Simulation summary

| crystal | space group | case | experiment | theory | remark | result |
|---|---|---|---|---|---|---|
| RuTiYO6 | Pna21 | - | - | DFT-r2SCAN | - | magnetic moment 0.00 μB per atom |
| SiTe2 | I-42d | - | - | r2SCAN+rVV10 | - | ΔEf -0.08 eV atom⁻¹ |
| Be10O7N2 | R3m | - | - | DD-RSH-CAM | - | calculated Eg^dir − Eg (DD-RSH-CAM) 1.11 eV |
| BaSi4O9 | P-6c2 | (11-22) surface | - | DFT-r2SCAN | - | IP 6.69 eV |
| Al6Ga3Sb5As4 | C2 | - | - | MPB, on r2SCAN+rVV10 with the gap of HSE06 | the shortest wavelength that was tried | shortest anomalous-dispersion wavelength λ_min of a waveguide 798 nm |
| Re2MoCa2O12 | C2/c | temperature: 300 | - | DFT-r2SCAN | - | maximum over directions of the r2SCAN lattice thermal conductivity (LTC) at 300 K 1.38 W/mK; isotropic average of the lattice thermal conductivity tensor at 300 K without isotopic disorder (phonon Boltzmann equation, r2SCAN meta-GGA) 1.27 W/mK; 4-phonon to total scattering rate ratio for heat-carrying modes (phonon BTE, r2SCAN, 300 K) 8.9 %; mean free path above which phonons carry half of the heat at 300 K (Boltzmann transport, r²SCAN) 13.4 nm; lattice thermal conductivity along the a axis at 300 K from the Boltzmann transport equation with r2SCAN 1.15 W/mK; r2SCAN lattice thermal conductivity κL in the b direction at 300 K from the phonon Boltzmann equation 1.38 W/mK |
| Pd2Ra5Rb2Te2 | P-3m1 | - | - | r2SCAN+rVV10 | - | ΔEf -0.83 eV atom⁻¹ |
| Al2PtAgO4 | P2/m | - | - | r2SCAN, from the optical spectrum | - | Drude plasma energy ħω_p 2.29 eV |
| Zn2MgO3 | Cmc21 | - | - | DFT-r2SCAN | - | crystal density 4.76 g/cm³; decomposition energy (negative if stable) 33 meV/atom; atomization energy per atom 4.24 eV atom⁻¹ |
| TiNdSbO6 | P312 | - | - | r2SCANh | - | ε∞ 4.03; minimum optical phonon frequency at q = 0 114 cm^-1; maximum zone-center phonon frequency with LO-TO splitting 739 cm^-1 |
| NaIrSe2 | R-3m | - | - | r2SCAN+rVV10 | - | compression modulus 66 GPa |
| KMo3Se3 | P63/m | - | - | DFT-r2SCAN | - | polarization-dependent reflectance difference (555 nm) 19 points |
| Co2Fe19Ta19Zr2Sr8Sb21S8 | P3m1 | - | - | r2SCAN with the gap of HSE06, with independent particles | - | imaginary refractive index k of the film at 365 nm 2.82; thin-film refractive index (n) at λ = 365 nm 3.32 |
| HfPbF6 | Cmme | - | - | DFT-HSE06 | - | calculated bandgap 6.63 eV |
| Tl4BaS7 | Pmn21 | - | - | DFT-r2SCAN | - | volume 28.0 Å^3/atom |
| Sn3CsSiB7N7F11 | P1 | - | - | DFT-HSE06 | - | calculated bandgap 5.23 eV |
| AgNiVO4 | Pnma | - | - | r2SCAN+U | - | ΔEf -1.60 eV atom⁻¹ |
| In2Cu2Pd5 | Cmmm | - | - | DFT-r2SCAN | - | crystal density 10.79 g/cm³; atomization energy per atom 4.07 eV atom⁻¹; D(EF) 0.256 per eV per atom |
| AcAs | Fm-3m | temperature: 300, bands: hse06, carriers: electrons, doping: 19 | - | AMSET without the carriers' screening of phonons (r2SCAN's bands fitted to HSE06's, with spin-orbit coupling) | - | μe (AMSET, 300 K) 216 cm² V⁻¹ s⁻¹; AMSET electron mobility along the second-best axis at 300 K 216 cm² V⁻¹ s⁻¹; ratio of POP to total scattering rate for electrons in the pristine crystal at T = 300 K 98 %; intrinsic electron–polar-phonon scattering rate at 300 K 47.8 per ps; AMSET carrier mobility at an n-type doping level of 10¹⁹ cm⁻³ and T = 300 K 175 cm² V⁻¹ s⁻¹; electrical conductivity at an electron concentration of 10¹⁹ cm⁻³ and 300 K (AMSET) 281 S/cm |
| SiS2 | Pmc21 | - | SiS2 (I-42d): volume 21.34 Å³/atom (diffraction) | r2SCAN+rVV10 | - | volume 21.5 Å^3/atom |
| SrCl2F4 | Fddd | - | - | PBE0 | - | ε∞ 2.45; minimum optical phonon frequency at q = 0 41 cm^-1; maximum zone-center phonon frequency with LO-TO splitting 610 cm^-1 |
| Na4WO5 | P-1 | - | - | DFT-r2SCAN | - | shear elastic modulus 50 GPa; Young modulus 122 GPa |
| zircon-type ScAsO4 | I41/amd | - | - | DFT-HSE06 | - | calculated bandgap 6.00 eV |
| IrBO3 | R-3c | - | - | DFT-HSE06 | - | magnetic moment 0.00 μB per atom |
| LiBiSe2 | R-3m | - | - | DFT-HSE06 | - | B (HSE06) 40 GPa; HSE06 shear modulus G 24 GPa; Young's modulus E from the HSE06 hybrid functional 59 GPa |
| TaAg3S4 | Pnma | (011)-oriented surface | - | r2SCAN+rVV10 | - | specific surface energy 0.35 J m-2 |
| Ga2In2ZnAs4Te | Cm | (510)-oriented surface | - | r2SCAN+rVV10 | - | specific surface energy 0.68 J m-2 |
| ZrHf2O3N2 | Cmcm | - | - | DFT-r2SCAN | - | crystal density 7.73 g/cm³; decomposition energy (negative if stable) 21 meV/atom; atomization energy per atom 7.50 eV atom⁻¹ |
| Ga5InN6 | P31m | temperature: 300 | - | DFT-HSE06 | - | BTE-calculated κ_latt in the direction of easiest heat flow at 300 K (DFT-HSE06) 98.01 W/mK; mean lattice contribution to the thermal conductivity at 300 K with all elements monoisotopic (Boltzmann equation, HSE06) 104.60 W/mK; four-phonon scattering fraction for heat-carrying phonons at 300 K (BTE, HSE06) 4.0 %; phonon mean-free-path at a normalised accumulated thermal conductivity of 0.5 at 300 K (Peierls–Boltzmann equation, HSE06) 475.3 nm; phonon thermal conductivity along a at 300 K from the BTE with HSE06 force constants 92.45 W/mK; b-axis lattice thermal conductivity at 300 K (HSE06, phonon BTE) 92.45 W/mK |
| monazite CrLaO4 | - | - | - | r2SCAN+U | - | shear elastic modulus 43 GPa; Young modulus 115 GPa |
| Be3SiO5 | P21 | - | - | DFT-r2SCAN | - | crystal density 3.03 g/cm³; decomposition energy (negative if stable) 72 meV/atom; atomization energy per atom 6.30 eV atom⁻¹ |
| Pd2PtHgIn2 | Pmc21 | - | - | DFT-r2SCAN | - | crystal density 13.20 g/cm³; decomposition energy (negative if stable) 82 meV/atom; atomization energy per atom 3.61 eV atom⁻¹; D(EF) 0.34 per eV per atom |